Q: What does RPBE give for SnZrBa2O6 (#225) (under uniaxial strain of -1.5% in the [111] direction)?
A: The electron effective mass is 0.45 m0.

Task: estimate the revPBE result for V3TiO8 (#10) (-2.25% equibiaxial strain in (001)).
Answer: density of electronic states g(E) within roughly 0.4 eV on either side of the Fermi level 0.398 states/eV per atom, electron spin polarization in an energy window around EF 86.59 % and largest atomic spin magnetic moment 1.123 μ_B

Q: What does GGA-PBE give for MgZnTe2 (P-4m2) (+2.4% biaxial strain in the (110) plane, other dimensions held)?
A: The electron effective mass is 0.12 m0.

Q: What does GGA-PBE give for NbRuO4 (#65) (+2% equibiaxial strain in (001))?
A: The theoretical VBM–CBM gap is 0.00 eV.

Q: What does rev-vdW-DF2 give for Zn2Th (#191)?
A: The density of electronic states g(E) within roughly 0.2 eV on either side of the Fermi level is 1.113 states/eV per atom.

Task: estimate the GGA-PBEsol result for PtIrSi2 (#26).
Answer: density of electronic states g(E) within roughly 0.2 eV on either side of the Fermi level 0.146 states/eV per atom

Task: estimate the GGA-PBEsol result for InGaZnO4 (IGZO) (#160) (shear strain of +1.12% between the [0001] and [1-100] directions).
Answer: theoretical direct gap Eg,dir 1.145 eV
In the lab, unstrained InGaZnO4 (R-3m) shows a band gap of 3.27 eV (powder, optical gap).

Q: What does GGA-PBEsol give for C (carbon) (#206) (+1.2% equibiaxial strain in (110))?
A: The harmonic average of the effective mass of holes over crystal directions is 0.496 m0, the E_strained − E_unstrained is 5.446 meV/atom and the ⟨σ∥⟩ (tension positive) is 13.19 GPa.
In experiments on unstrained C (diamond, Fd-3m), the hole mass is 1.1 m_e (300 K).

Task: estimate the PBE0@PBE result for CsRbMg2Cl6 (P-6m2).
Answer: theoretical direct gap Eg,dir 7.075 eV

Task: estimate the r²SCAN result for β-HgS (F-43m).
Answer: longitudinal wave velocity of the polycrystalline aggregate 3.262 km s⁻¹, transverse sound velocity vt of the polycrystalline aggregate 1.403 km s⁻¹ and ΘD (elastic) 159.0 K
Experiment gives HgS (cinnabar, P3121) a longitudinal speed of sound of 2.4 km/s and a transverse speed of sound of 1.27 km/s. Experiment gives HgS (phase not stated) a Debye temperature of 152 K (calorimetric, extrapolated to 0 K).

Q: What does SevenNet-0 (machine-learned potential) give for SnSi5Ge6 (#25) (under uniaxial strain of -0.75% in the [010] direction)?
A: The volume per atom is 22.8 Å³/atom.

Q: What does PET-OMat-S (machine-learned potential) give for BaPtBi (P213)?
A: The lowest ω_opt(Γ) (< 0 if imaginary) is 28.12 cm-1.

Q: What does GGA-PBE give for Co3IrRu3 (#156)?
A: The volume per atom is 12.8 Å³/atom.

Q: What does LDA give for Mg4GeSiO8 (#216) (remark: doubtful: it includes the strain energy of another functional's geometry)?
A: The ΔHf is -2.91 eV/atom.

Q: What does PET-OMAD-S (machine-learned potential) give for a sheet of MgO?
A: The average in-plane Young's modulus Y2D is 177.9 N/m.

Q: What does GGA-PBE give for cubic perovskite strontium hafnate (remark: without LO-TO splitting)?
A: The highest phonon wavenumber at q = 0 (without LO–TO splitting) is 569 cm-1.